Computed values

At the HSE06 level, AuAlSSe (space group P3m1) shows a calculated band gap of 0.0 eV.

At the r2SCAN level, CuZnTlSb<sub>2</sub> (space group Pmmm) shows a calculated band gap of 0.0 eV.

According to r2SCAN, h-tungsten trioxide (space group P6/mmm) has a calculated band gap of 0.9 eV. Experiment gives WO3 (P6/mmm) a band gap of 2.81 eV (nanostructure, UV-vis diffuse reflectance).

According to PBE0@PBE, HCdOCl (space group P6<sub>3</sub>mc) (+2.4% uniaxial strain along [11-20], other dimensions held) has a calculated band gap of 4.6 eV.

According to PBE, FeNiS<sub>4</sub> (space group P2/m) (+0.5% uniaxial strain along [100]) has a calculated band gap of 0.0 eV.

According to r²SCAN+D3(BJ), Nb2WMoS8 (space group P3m1) (+2% biaxial strain in the (0001) plane) has a calculated band gap of 0.0 eV.

At the HSE03 level, Sc<sub>2</sub>GaN<sub>3</sub> (space group P6<sub>3</sub>/mmc) shows a calculated band gap of 2.4 eV.

According to AM05, Sc<sub>2</sub>TlP<sub>3</sub> (space group P-6m2) (at 5 GPa) has a calculated band gap of 0.0 eV.